Computed values

Compound & Space group & Case & expt. & Functional & Remark & Result \\
\hline
rhombohedral Y$_2$IrNi$_3$ & R$\bar{3}$m, no. 166 & - & - & PET-OMat-S (machine-learned potential) & - & lowest optical phonon frequency at Γ (imaginary shown as negative) 99.18 cm^-1 \\
cubic potassium niobium oxide & - & +1% uniaxial strain parallel to [001] & - & r2SCAN+D3(BJ)-ATM & - & ΔE vs. the undeformed cell 1.555 meV per atom; uniaxial stress σ (positive in tension) 3.871 GPa \\
monoclinic SbSc$_3$Se$_6$ & P2$_1$/m, no. 11 & - & - & r2SCAN+D3(BJ) & - & mean atomic volume 23.6 Å3/atom \\
Pt2Mo-type VNi$_2$ & Immm, no. 71 & - & - & DFT-LDA & doubtful: it includes the strain energy of another functional's geometry & E$_f$ -0.28 eV/atom \\
triclinic C$_4$H$_{10}$N$_4$O$_2$ & P$\bar{1}$, no. 2 & P = 1 GPa & C4H10N4O2 (P-1) at ambient pressure: volume = 8.77 Å³/atom (295 K, diffraction) & HSE06+D3 & - & mean atomic volume 7.8 Å3/atom \\
MnB2SiO6 & R-3 & - & - & PET-OMat-S (machine-learned potential) & - & lowest optical phonon frequency at Γ (imaginary shown as negative) 176.2 cm^-1 \\
orthorhombic MgVO$_3$ & Cmcm, no. 63 & (010) biaxial strain, ε = -2% & - & rSCAN & - & max. atomic spin moment m$_s$ 1.017 μB; median optical excitation energy 7.314 eV \\
tetragonal Hf$_5$CrCo$_4$ & P4/mmm, no. 123 & - & - & HSE & doubtful & mean atomic volume 16.9 Å3/atom \\
rhombohedral K$_3$RbHgP$_2$ & R3m, no. 160 & - & - & PET-MAD-S 1.6 (machine-learned potential) & without LO-TO splitting & highest optical phonon frequency at Γ 324 cm^-1 \\
tetragonal BaSrCa$_2$As$_2$O & I4mm, no. 107 & - & - & r²SCAN & - & bulk modulus B$_0$ 52 GPa \\
rhombohedral GaAl$_3$P$_3$Bi & R3m, no. 160 & - & - & GFN1-xTB (tight binding) & - & elastic stiffness coefficient c$_{44}$ 22.35 GPa; ν$_H$ 0.309; isotropic aggregate V$_P$ 4.902 km s⁻¹; polycrystalline transverse sound velocity 2.579 km s⁻¹; Debye temperature from elastic constants 293.9 K \\
monoclinic MgZnGeO$_4$ & Cm, no. 8 & - & - & HSE & - & onset of the high-absorption region (α ≥ 10/μm) 5.241 eV; spectral reflectance at 589 nm 8.221 %; refractive index at 589 nm 1.804; imaginary refractive index (589 nm) 0.000; refractive index at 193 nm 2.005; imaginary refractive index (193 nm) 0.269 \\